When LuHfZr2 (Cmmm) (cell parameters taken from ScHfZr2) is calculated with DFT (r2SCAN), the calculated energy band gap is 0.00 eV.
When Au2Cd3 (P-3m1) is calculated with HSE03, the minimum optical phonon frequency ω_min at the Γ point (imaginary modes negative) is 57.24 cm^-1.
When NaMgBi (R-3m) is calculated with PET-MAD-S 1.6 (machine-learned potential), the C44 is 15.86 GPa, the Voigt-Reuss-Hill Poisson ratio ν_VRH is 0.246, the longitudinal wave velocity of the polycrystalline aggregate is 3.299 km/s, the shear sound speed (polycrystalline) is 1.914 km/s and the elastic Debye temperature θD is 202.9 K.
We ran r2SCAN+SOC on MgTiZnGa (Pmmm) and found that its E_form is -0.29 eV/atom.
We ran DFT-PBEsol on In6P2AsSb3 (P3m1) and found that its C44 is 20.75 GPa, its Voigt-Reuss-Hill Poisson ratio ν_VRH is 0.294, its Vickers hardness predicted by an empirical model is 3.633 GPa, its longitudinal wave velocity of the polycrystalline aggregate is 3.894 km/s, its shear sound speed (polycrystalline) is 2.104 km/s and its elastic Debye temperature θD is 224.2 K.
When PdPbF6 (R-3) is calculated with hybrid DFT (HSE06) (remark: doubtful: it relaxed to a cell whose proportions differ from the given one's by over 8%), the mean atomic volume is 17.7 Å^3/atom.
We ran PET-OMat-S (machine-learned potential) on BaCa2SeO6 (R-3) and found that its mean atomic volume is 14.8 Å^3/atom.
When Sc2O3 (C2/m) is calculated with DFT-PBEsol, the mean atomic volume is 11.9 Å^3/atom. In the lab, Sc2O3 (Ia-3) shows a volume of 11.89 Å³/atom (296 K, diffraction).
We ran SevenNet-l3i5 (machine-learned potential) on Fe8Sb3As (I4mm) and found that its maximum phonon frequency at Γ (simulation cell) is 246.8 cm^-1 and its enthalpy of mixing ΔH_mix from the P4/nmm end members Fe2As and Fe2Sb is 2.750 meV per atom.
We ran hybrid DFT (HSE06) on SnSiO4 (Cmmm) (at 10 GPa) and found that its calculated direct band gap is 4.719 eV.
We ran DFT (r2SCAN) on YPt2Pd (P4/mmm) and found that its mean atomic volume is 17.2 Å^3/atom.
We ran MACE-MPA-0 (machine-learned potential) on PtNi2Ga (I-4m2) and found that its minimum optical phonon frequency ω_min at the Γ point (imaginary modes negative) is 113.3 cm^-1.